{"formula": "L12 Al3Ti", "case": "Al-site Au, 1 in 24", "xc": "optB88-vdW", "remark": "doubtful: it includes the strain energy of another functional's geometry", "substitution energy [eV]": -1.0}
{"formula": "MgCd4S5", "sg": "I-4m2", "xc": "DFT-PBEsol", "ΘD (elastic) [K]": 233.7}
{"formula": "SrCaZnN2", "sg": "I4mm", "xc": "DFT (LDA)", "atomic volume [A^3/atom]": 17}
{"formula": "YNa2KCl6", "sg": "R3, rhombohedral", "xc": "DFT-r2SCAN", "atomic volume [A^3/atom]": 28}
{"formula": "Cs2GeI4", "sg": "I4/mmm, tetragonal", "case": "neutral I vacancy (next to 2 Ge), 35-atom cell", "xc": "r2SCANh", "largest single-site spin moment (m_max) [Bohr magnetons]": 0.214}
{"formula": "Ga6P2AsSb3", "sg": "P1, triclinic", "case": "neutral Ga vacancy (site 6 of 6), 24-atom cell, from the pure elements", "xc": "DFT-HSE06", "remark": "doubtful: it includes the strain energy of another functional's geometry", "formation energy E_f [eV]": 3.1}
{"formula": "Sc2MnNiO6", "sg": "P21/c", "case": "(010) surface, 8.0 Å film", "xc": "PBEsol+U", "remark": "not the ground state", "CBM depth below vacuum [eV]": 4.9}
{"formula": "SnGeSi3", "sg": "C2/m, monoclinic", "case": "neutral Si vacancy (next to 1 Ge and 3 Sn), 30-atom cell", "xc": "DFT-PBEsol", "D(E) averaged from about 0.4 eV below to about 0.4 eV above EF [states/eV per atom]": 0.205}
{"formula": "(110) CuPt4Co3 surface", "sg": "P4/mmm, tetragonal", "case": "7.6 Å film", "xc": "r2SCAN+rVV10", "remark": "doubtful: it includes the strain energy of another functional's geometry", "E_surf [J m-2]": 2.5}
{"formula": "Mg2HgZnS4", "sg": "I-42m", "case": "(100) surface, 14.2 Å film", "xc": "DFT-r2SCAN", "theoretical electronic band gap [eV]": 2.1}
{"formula": "Al2GaN3", "sg": "P4/nmm, tetragonal", "measured": "Al2GaN3 (alloy, P63mc): band gap = 4.87 eV (film, optical transmittance and reflectance)", "xc": "r2SCANh", "theoretical largest gap near EF [eV]": 3.782, "theoretical occupied-unoccupied gap [eV]": 3.782}
{"formula": "Al3CuY3", "sg": "P-1, triclinic", "case": "neutral Al vacancy (next to 2 Al), 28-atom cell", "xc": "DFT (LDA)", "D(E) averaged from about 0.4 eV below to about 0.4 eV above EF [states/eV per atom]": 0.935}
{"formula": "BiZnMg", "case": "Bi-site Pb in a sheet, 1 in 8", "xc": "r2SCAN+SOC", "remark": "doubtful", "E_vac − EF [eV]": 3.9}
{"formula": "(110) Zn4Pt5Sc surface", "sg": "P4/mmm, tetragonal", "case": "6.1 Å film", "xc": "DFT-r2SCAN", "E_vac − EF [eV]": 4.5}
{"formula": "(110) BiCaO2Cl surface", "sg": "P21/m, monoclinic", "case": "10.2 Å film", "xc": "sX-LDA", "theoretical electronic band gap [eV]": 3.9}
{"formula": "FeRuLa2Si4", "sg": "Amm2, orthorhombic", "case": "neutral antisite Ru on the Fe sublattice, 32-atom cell", "xc": "DFT-r2SCAN", "D(E) averaged from about 0.4 eV below to about 0.4 eV above EF [states/eV per atom]": 0.503}